Formula & Space group & Case & experiment & Theory & Remark & Result \\
\hline
hexagonal LiCuSb & P6$_3$mc, hexagonal & - & - & SCAN & - & density of states within about 0.2 eV of the Fermi level 0.440 states/eV per atom \\
rhombohedral Al$_2$PAs & R3m, rhombohedral & (0001) plane strained biaxially by +2.4% & - & GGA-PBE & - & lowest optical phonon at the zone centre (negative if imaginary) 91.88 cm⁻¹; mean electronic relative permittivity 8.988 \\
tetragonal In$_2$GaAl$_3$P$_6$ & P$\bar{4}$m2, tetragonal & - & - & GGA-PBE & - & hole mass (harmonic mean over directions) 0.270 m_e \\
rhombohedral Mo$_2$N & R$\bar{3}$m, rhombohedral & uniaxial strain ∥ [0001]: +0.75% & unstrained Mo2N (I41/amd): volume 11.76 Å³/atom (diffraction) & MACE-MPA-0 (machine-learned potential) & - & volume 11.9 Å³ per atom \\
trigonal MgHgZnS$_3$ & P3m1, trigonal & (0001)-plane biaxial strain: -2.4%, cell clamped out of plane & - & GGA-PBEsol & - & calculated smallest direct gap 0.940 eV \\
rock-salt LaSb & - & (001)-plane biaxial strain: +2%, cell clamped out of plane & - & PET-OMat-S (machine-learned potential) & - & lowest optical phonon at the zone centre (negative if imaginary) 90.93 cm⁻¹ \\
rhombohedral SbNi$_2$AlO$_6$ & R3, rhombohedral & (0001) plane strained biaxially by +1% & - & GGA-PBE & doubtful & hole mass (harmonic mean over directions) 5.974 m_e \\
Mg2SnSiAs4 & C2 & - & - & MACE-MPA-0 (machine-learned potential) & without LO-TO splitting & highest zone-center phonon 364 cm⁻¹ \\
tetragonal Sr$_2$ZrSnO$_6$ & P4/mmm, tetragonal & - & - & GGA-PBE & - & formation energy -2.74 eV per atom \\
TiPt2Pd & P4mm & - & - & EAM (force field) & - & bulk modulus 188 GPa \\
tetragonal LiO$_4$I & I4$_1$/a, tetragonal & - & - & GGA-PBEsol & - & calculated band gap 1.55 eV \\
Zr2N2S & P63/mmc & - & - & r2SCAN meta-GGA & - & lowest optical phonon at the zone centre (negative if imaginary) 70.45 cm⁻¹; mean electronic relative permittivity 8.586; long-wavelength refractive index (mean over directions) 2.930 \\
beta-Y$_2$Si$_2$O$_7$ & - & - & - & GGA-PBE & - & shortest distance from Si to its first shell of neighbours 1.639 Å; longest distance from Si to its first shell of neighbours 1.648 Å \\
hexagonal TaNbCo$_6$ & P$\bar{6}$m2, hexagonal & - & - & DFT-LDA & doubtful: the k-mesh, or the interpolation on it, may be too coarse & density of states within about 0.2 eV of the Fermi level 0.933 states/eV per atom \\
hexagonal WSSe & P$\bar{6}$m2, hexagonal & P$\bar{6}$m2 ordering, 7% unlike pairs & - & r2SCAN meta-GGA & doubtful: it includes the strain energy of another functional's geometry & energy relative to the P-6m2 order with 0% unlike pairs -1.371 meV/atom \\
orthorhombic SiO$_2$ & C222$_1$, orthorhombic & uniaxial strain ∥ [001]: +2% & - & r2SCAN meta-GGA & - & energy relative to the unstrained cell 0.518 meV/atom; uniaxial stress, positive in tension 0.898 GPa \\
trigonal PbSb$_2$O$_6$ & P$\bar{3}$1m, trigonal & (11$\bar{2}$0) plane strained biaxially by +1% & - & r²SCAN0 & - & calculated smallest direct gap 4.706 eV \\
RhCo3Si4 & R3 & - & - & GFN1-xTB (tight binding) & - & bulk modulus 178 GPa \\
La2MnPtO6 & P21/c & - & - & r2SCAN meta-GGA & - & magnetic moment 0.00 μB per atom \\
rhombohedral BiAlO$_3$ & R3m, rhombohedral & (0001) plane strained biaxially by +2.4% & - & MACE-MPA-0 (machine-learned potential) & - & volume 12.3 Å³ per atom \\
MgSiNSb & P3m1 & -1% uniaxial strain along [0001] & - & RPBE & - & lowest optical phonon at the zone centre (negative if imaginary) 116.6 cm⁻¹ \\
orthorhombic Se$_3$O$_4$ & Pmmm, orthorhombic & - & - & SevenNet-l3i5 (machine-learned potential) & doubtful: it includes the strain energy of another functional's geometry & formation energy -0.14 eV per atom \\
monoclinic NiAl$_2$ & C2/m, monoclinic & (001) plane strained biaxially by -0.75% & - & PET-OMat-S (machine-learned potential) & - & volume 13.3 Å³ per atom \\
monoclinic CoCuGeSi & Pm, monoclinic & uniaxial strain ∥ [010]: +0.8% & - & GGA-PBEsol & - & density of states within about 0.2 eV of the Fermi level 0.349 states/eV per atom; energy relative to the unstrained cell 0.316 meV/atom; uniaxial stress, positive in tension 0.802 GPa \\
rhombohedral NiAg & R$\bar{3}$m, rhombohedral & - & - & GGA-PBE & - & volume 14.4 Å³ per atom \\
tetragonal VCrN$_2$ & P4/mmm, tetragonal & - & - & SevenNet-l3i5 (machine-learned potential) & - & formation energy -0.75 eV per atom \\
rhombohedral Fe$_2$O$_3$ & R$\bar{3}$c, rhombohedral & (0001) plane strained biaxially by +3% & - & GGA-PBEsol & - & strain normal to the (0001) plane -3.481 % \\
hexagonal PF$_5$ & P6$_3$/mmc, hexagonal & +4.5% [1$\bar{1}$00]/[0001] shear strain & - & r²SCAN+D3(BJ) & - & calculated band gap 8.46 eV \\
Pb2ZrTiO6 & P4/mmm & at 12 GPa & - & SevenNet-0 (machine-learned potential) & - & volume 12.9 Å³ per atom \\
tetragonal Cs$_2$V$_4$O$_9$ & P4$_2$/m, tetragonal & - & - & PBE+U & - & formation energy -2.48 eV per atom \\
cassiterite (SnO$_2$) & - & at p = 12 GPa & SnO2 (rutile, P42/mnm) at ambient pressure: band gap 3.5 eV & GW (G₀W₀@PBE) & - & calculated band gap 3.19 eV \\
triclinic La$_4$LuSc$_3$O$_{12}$ & P$\bar{1}$, triclinic & uniaxial ε_[001] = +2%, ε$_⊥$ = 0 & - & r2SCAN meta-GGA & doubtful & hole mass (harmonic mean over directions) 1.144 m_e \\